| formula | space group | method | remark | result | experiment |
|---|---|---|---|---|---|
| lawsonite (CaAl$_{2}$Si$_{2}$O$_{7}$(OH)$_{2}$·H$_{2}$O) | Cmcm, #63 | r2SCAN0 | - | volume 8.7 Å³/atom | volume 8.88 Å³/atom (295 K, diffraction) |
| pyrite-type MnSe2 | Pa-3 | SCAN | - | calculated band gap 0.73 eV | - |
| α-NiS | - | BEEF-vdW | - | elastic constant C33 166 GPa; elastic constant C44 17.1 GPa; elastic constant C66 36.0 GPa | - |
| tetragonal EuSe$_{2}$ | I4/mcm, #140 | DFT-LDA | in its own antiferromagnetic order | net moment 0.00 μB/atom | saturation moment per atom 2.333 μB (tetragonal, single crystal, in a saturating field, 2 K, isothermal magnetisation) |
| orthorhombic Rb(H$_{2}$SeO$_{3}$)(HSeO$_{3}$) | P2$_{1}$2$_{1}$2$_{1}$, #19 | LAK | - | energy of formation -1.13 eV/atom | - |
| B2 CoAl | - | revPBE | - | spin moment of Co 0.00 μB | - |
| Ir3Ge7-type Mo$_{3}$Sb$_{7}$ | - | RPBE | - | energy of formation 0.03 eV/atom | - |
| orthorhombic RuGa$_{2}$ | Fddd, #70 | r2SCAN+D4 | - | volume 13.8 Å³/atom | - |
| berndtite (SnS$_{2}$) | P$\bar{3}$m1, #164 | revPBE | it relaxed far from the starting structure | static permittivity 9.9 | static permittivity 17.8 (in the basal plane, infrared reflectivity) |
| β-MgMoO$_{4}$ | - | r2SCANh | - | energy of formation -2.47 eV/atom | formation enthalpy -329.9 kcal/mol (298 K) |
| MgFe2O4 | Imma | PET-OMat, Reuss's bound at 300 K, on a structure that the potential relaxed and DFT didn't | - | bulk modulus 148 GPa | MgFe2O4 (spinel, Fd-3m): bulk modulus 170.5 GPa (300 K, powder XRD equation of state) |
| tetragonal Ti$_{2}$Ag | I4/mmm, #139 | MS2 | - | volume 16.9 Å³/atom | - |